Calculated properties

1. MgZnAsI (space group P3m1): SevenNet-0 (machine-learned potential) (remark: without LO-TO splitting) highest phonon wavenumber at q = 0 (without LO–TO splitting) 271 cm^-1
2. ZnSiN2 (space group P3m1): revPBE elastic constant C13 67.30 GPa, elastic constant C33 342.1 GPa, elastic constant C44 65.06 GPa, Hill-averaged Poisson ratio 0.269, polycrystalline P-wave velocity 7.628 km s⁻¹, transverse wave speed cT in a polycrystalline solid 4.290 km s⁻¹
3. ZrTi₄N₅ (space group I4/m), under uniaxial strain of -3% in the [100] direction: GFN1-xTB (tight binding) E_strain 8.543 meV per atom, stress along the uniaxial loading direction (positive for tension) -10.09 GPa
4. demicheleite-(I) (BiSI), under uniaxial strain of +3% in the [010] direction: r2SCAN+D4 (remark: without LO-TO splitting) highest phonon wavenumber at q = 0 (without LO–TO splitting) 299 cm^-1 [observed: BiSI (Pnma): highest zone-centre phonon 284 cm⁻¹ (film, Raman)]
5. RbGeBrI₂ (space group Cm), under uniaxial strain of +3.6% in the [001] direction: GGA-PBEsol maximum first-shell Rb–neighbour separation r_max 4.164 Å, ⟨ε⊥⟩ -0.251 %
6. InAl2P3 (space group P3m1), on the lattice of InAl2As3: GW (G0W0@PBE) calculated direct band gap 1.915 eV
7. Nb₂WMoSe₈ (space group Pmm2): GFN1-xTB (tight binding) (remark: without LO-TO splitting) highest phonon wavenumber at q = 0 (without LO–TO splitting) 287 cm^-1
8. TiReS3Se (space group P3m1), -3% biaxial strain in the (0001) plane, other dimensions held: PBE+D3(BJ) magnetization M 0.02 Bohr magnetons per atom
9. Sb2S3, sheet: LDA calculated band gap 0.62 eV
10. CoNiGeSi (space group Pmm2): GGA-PBEsol volume per atom 11.8 Å3/atom
11. Tl₃AsSe₂S (space group Cm): GGA-PBEsol shortest As–neighbor distance in the first coordination shell 2.252 Å, maximum first-shell As–neighbour separation r_max 2.429 Å
12. Hf₂Ti₂CrC₅ (space group R3̄m), ε_biax = +2% in the (0001) plane, all other strains zero: GGA-PBEsol E_strain 16.30 meV per atom, average in-plane stress (σxx + σyy)/2 (tensile > 0) 12.09 GPa
13. Ba2YNbO6 (space group Fm-3m), -4.5% uniaxial strain along [111]: GGA-PBEsol unit cell dimension a 8.365 Å, crystallographic density Dx 6.284 g cm⁻³, mean nearest-neighbour distance 2.175 Å, shortest O–neighbor distance in the first coordination shell 1.980 Å, maximum first-shell O–neighbour separation r_max 2.203 Å, ⟨ε⊥⟩ 1.403 % [observed: unstrained Ba2YNbO6 (Fm-3m): a = 8.436 Å, density 6.11 g/cm³]
14. La₂PbHfO₆ (space group R3̄), at 8 GPa: r²SCAN hole conductivity effective mass (directional harmonic mean) 0.881 m_e
15. SrPBr (space group I4mm), in the unit cell of SrPCl: GGA-PBEsol mean nearest-neighbour distance 2.615 Å, mean first-shell distance at the Br site 2.403 Å
16. hexagonal GeSb₄Te₇ (space group P3̄m1): r2SCAN+rVV10 calculated band gap 0.35 eV [observed: GeSb4Te7 (amorphous): optical gap 0.5 eV (film, optical transmission)]
17. Sn₂GeSiO₈ (space group Cmm2), (010) plane strained biaxially by -2.4%: GGA-PBEsol volume per atom 9.9 Å3/atom
18. GeSSe (space group P3m1): r2SCAN+rVV10 (remark: doubtful) hole conductivity effective mass (directional harmonic mean) 0.523 m_e
19. TiSiC2 (space group R3m): PET-OMAD-S+D3(BJ) (machine-learned potential) ΔEf -0.06 eV atom⁻¹
20. CsCu₂Cl₃ (space group Cmcm): GGA-PBE ΔEf -1.00 eV atom⁻¹
21. NaInTe₂ (space group I4/mcm): GGA-PBEsol calculated direct band gap 0.701 eV
22. NaInCu₂O₄ (space group Amm2): PBE+D3 density of states within about 0.2 eV of the Fermi energy 0.232 states/eV per atom
23. NbMoRuCo (space group Pmmm): PET-OMat-S (machine-learned potential) isotropic shear modulus μ (Hill approximation) 69.96 GPa, Young's modulus (Voigt–Reuss–Hill average) 190.5 GPa, Hill-averaged Poisson ratio 0.362, polycrystalline P-wave velocity 5.693 km s⁻¹, transverse wave speed cT in a polycrystalline solid 2.650 km s⁻¹, θD from elastic constants 364.0 K
24. TlScO₂ (space group R3̄m): PET-OMat-S (machine-learned potential) minimum optical phonon frequency ω_min at the Γ point (imaginary modes negative) 34.06 cm^-1